Computed values

monoclinic intermetallic CoNi3Cu6 (space group C2, monoclinic) by HSE06 (remark: doubtful: it includes the strain energy of another functional's geometry) => energy of formation 0.02 eV per atom
monoclinic intermetallic Ag7HgAl4 (space group C2/m, monoclinic), dopants on mutually distant sites by r2SCAN+D4 => density of states within about 0.4 eV of the Fermi level 0.239 states/eV per atom
In7GaP7Sb (space group Cm) by r2SCAN => lattice constant a 27.53 Å, lattice constant b 4.189 Å, lattice constant c 7.268 Å
AgZnGaTe3 (space group P1) by r2SCAN (remark: doubtful) => hole mass (harmonic mean over directions) 0.186 m_e
Ba2AuO4 (space group I4/mmm), (001) surface, 6.4 Å film by MACE-MPA-0 (machine-learned potential) => surface energy 0.49 J/m²
tetragonal ZrGeO4 (zirconium germanate) (space group P4/nbm, tetragonal) by HISS => bulk modulus 259 GPa [expt.: ZrGeO4 (I41/a): bulk modulus 238 GPa (high-pressure angle-dispersive powder X-ray diffraction)]
trigonal Hf3Zr2S6Se4 (space group P3m1, trigonal), V_S^{×} defect (site 2 of 6), 45-atom supercell, elemental reference states by r2SCAN+D3(BJ) => defect formation energy 4.09 eV
2H-silicon carbide, Be_Si defect, 1 of 24 replaced by r2SCAN => lattice constant a 3.069 Å, lattice constant c 5.055 Å, mean distance from the doped site to its 4 nearest neighbours 1.901 Å, change in volume per atom -0.255 %
triclinic ordered Si3.5Ge1.5C2 (space group P1, triclinic), B_C defect (site 1 of 4), 1 of 8 replaced by BEEF-vdW (remark: doubtful: it includes the strain energy of another functional's geometry) => substitution energy -0.47 eV
Cs3IrH6 (space group Fm-3m), (110) surface, 6.3 Å film by PBEsol => ionization potential 2.83 eV
orthorhombic CsH2I (space group Pmmn, orthorhombic), S_I defect, 1 of 8 replaced by PBEsol => substitution energy 2.76 eV
TiTaW2 (space group Imm2), (010) surface, 6.8 Å film by PBEsol => surface energy 2.95 J/m²
cubic intermetallic NbMo(111) surface (space group Fd-3m, cubic), slab thickness = 11.1 Å by PBEsol => surface energy 3.15 J/m²
tetragonal intermetallic CaNb2Ir2 (space group I4/mmm, tetragonal), Mn_Ir defect, 1 of 10 replaced by TM => density of states within about 0.4 eV of the Fermi level 0.527 states/eV per atom
monoclinic Sn3Ge3Se3STe2 (space group Cm, monoclinic) by HSE06 (remark: doubtful: it includes the strain energy of another functional's geometry) => energy of mixing from Sn3Ge3Se4Te2 and Sn3Ge3S4Te2 in the Cm structure -3.589 meV/atom
orthorhombic Zr3IrN (zirconium iridium nitride) (space group Cmcm, orthorhombic), Hf_Zr defect (15-fold site), 1 of 18 replaced by PET-OMat-S (machine-learned potential) => substitution energy -0.08 eV